the Boltzmann equation for a metal (on r²SCAN's electron-phonon coupling, with PBEsol's spin-orbit correction) predicts that Al2 C1 Ta3 (space group P4_132) has an electron λ_mfp (300 K, r2SCAN, any SOC correction applied) of 4.6 nm, a phonon-limited electrical resistivity at 300 K (r2SCAN, including any spin-orbit correction) of 96.33 micro-ohm cm, a r2SCAN resistivity of a square wire of width 8 nm at 300 K, including any spin-orbit correction of 152.6 micro-ohm cm, a Drude relaxation time at 300 K of 13.6 fs, a ratio of worst-direction to best-direction resistivity in r2SCAN, after any SOC correction of 1.00 and an electrical resistivity due to phonon scattering at 300 K in the direction of highest conductivity (r²SCAN plus any spin-orbit coupling correction) of 96.33 micro-ohm cm.

DFT-r2SCAN predicts that the B1 V2 (211) surface (space group I4/m) has a γ_surf of 3.4 J/m^2.

r²SCAN+rVV10 gives Li1 Te4 Y3 (space group I4/mmm) a transparency bandwidth above the lowest plasmon energy of 0.00 eV, a hyperbolic bandwidth of 0.21 eV, a C*ab of 15, a L* of 46, a red–green coordinate a* of -4 and a CIELAB b* of -14.

DFT-r2SCAN predicts that Sc2TeO6 (scandium tellurate) (space group P4_2/mnm) has a B0 of 189 GPa.

r²SCANh, of the electrons alone, at long wavelengths gives O4 Pb2 Pt1 (space group Pbam) a birefringence of 0.177 and a refractive index (RI) of 2.449.

r²SCAN+rVV10 predicts that Bi2 Sn2 Te5 (space group P-3m1) has a magnetization M of 0.0 μ_B/atom.

HSE06, with r²SCAN's spin-orbit correction predicts that Ge2 Hf1 O6 (space group C2/c) (wavelength: 155, thickness: 2000, diameter: 50, bias: 3, gap: HSE06, bands: semilocal) has a calculated bandgap of the photodiode absorber of 5.97 eV.

DFT-HSE06 gives ordered ZnSe0.5S0.5 (space group P-4m2) a calculated Eg^dir of 2.68 eV, a calculated SOC-corrected band gap of 2.58 eV, a volumetric mass density of 4.67 g/cc and an E_hull (compound itself excluded from the hull) of 11 meV per atom.

r²SCAN+rVV10 predicts that As1 Cs1 Na2 O4 (space group I-42m) has a B0 of 49 GPa.

DFT-r2SCAN predicts that Be1 Ge1 P1 Sb1 (space group Cc) has a formation energy from the elements of -0.1 eV/atom.

HSE06 with spin-orbit coupling where it matters, at 300 K predicts that Al1 Cd1 Cu1 S3 (space group Cm) has a density of states effective mass of holes calculated with the HSE06 hybrid functional of 2.94 m_0.

r²SCAN+rVV10 predicts that SrPd3Bi2 (space group C2/m) has a B0 of 78 GPa.

r²SCAN with the coupling to phonons predicts that Ge1 Ti1 Zn2 (space group P4/mmm) has a Sommerfeld constant from r2SCAN with any spin-orbit coupling correction included of 3.17 mJ/(mol K²).

r²SCAN+rVV10 gives Na1 O6 Sr3 Ta1 (space group R-3c) a volumetric mass density of 5.90 g/cc, an E_hull (compound itself excluded from the hull) of -46 meV per atom and an E_coh of 6.03 eV/atom.

the bands' velocities (r²SCAN, with PBEsol's spin-orbit correction) gives Ca1 N2 Ta1 (space group R-3m) an ωp (r2SCAN + SOC correction, if any) of 5.33 eV.

r²SCAN+D4 gives SiTe (silicon monotelluride) (space group R3m) a formation energy from the elements of 0.2 eV/atom.

r²SCAN+rVV10 gives Cs2 O12 Te1 W3 (space group P6_3) an average volume per atom of 16 Å^3/atom. Measurements on it find a volume of 16.03 Å³/atom (296 K, diffraction).

DFT-HSE06 gives hexagonal YGaO3 (space group P6_3cm) a calculated band gap of 4.8 eV.

DFT-r2SCAN predicts that LiSrBi (space group Pnma) has a volumetric mass density of 5.79 g/cc, an E_hull (compound itself excluded from the hull) of -77 meV per atom and an E_coh of 2.89 eV/atom.

r²SCAN+U predicts that LiCuV2O6 (space group R3) has a magnetization M of 0.0 μ_B/atom.

Boltzmann equation in r²SCAN+U predicts that Ni1 O4 Sb2 (space group P4_2/mbc) (remark: without scattering by spins) has a ratio of κph along the most conductive direction to that along the least conductive (300 K, Boltzmann equation, r²SCAN+U) of 1.46, a lowest directional κL at 300 K (r2SCAN+U, phonon BTE) of 2.95 W/mK, a κl,avg (300 K, phonon BTE, r2SCAN+U) of 3.40 W/mK and an average κ_lat (r2SCAN+U, 300 K, grain size 20 nm) of 1.83 W/mK.

DFT-r2SCAN gives Co5 Si3 (space group P6_3/mcm) a magnetization M of 0.6 μ_B/atom.

Boltzmann equation in the hybrid HSE06, with Zn's mass set to 27 gives ZnAlSbTe (space group Pmn21) (temperature: 300, mass of: Zn, mass: 27.0) an average lattice thermal conductivity at 300 K from the Boltzmann transport equation (HSE06, mass of one element changed) of 22.10 W/mK, a lattice thermal conductivity along the most conductive direction at 300 K from the Boltzmann transport equation (HSE06, atomic mass of one element changed) of 23.22 W/mK, a smallest principal value of the HSE06 BTE lattice thermal conductivity tensor at 300 K with the mass of one element artificially altered of 21.28 W/mK, a ratio of maximum to minimum directional lattice thermal conductivity at 300 K from the Boltzmann transport equation with HSE06 and a modified atomic mass for one element of 1.09, a directionally averaged lattice thermal conductivity of the isotopically pure crystal at 300 K from the Boltzmann transport equation using HSE06, with an altered atomic mass for one element of 23.09 W/mK and an average fractional linewidth Γ/ω at T = 300 K from the HSE06 phonon BTE with a fictitious mass for one atomic species of 0.65 %.

Boltzmann equation in r²SCAN+U predicts that Mo1 Na3 O4 (space group Pmn2_1) (remark: without scattering by spins) has a lattice thermal conductivity anisotropy κ_max/κ_min at 300 K (r2SCAN+U) of 1.45, a lattice thermal conductivity along the least conductive direction at 300 K (r2SCAN+U) of 2.64 W/mK and a κl,avg (300 K, phonon BTE, r2SCAN+U) of 3.37 W/mK.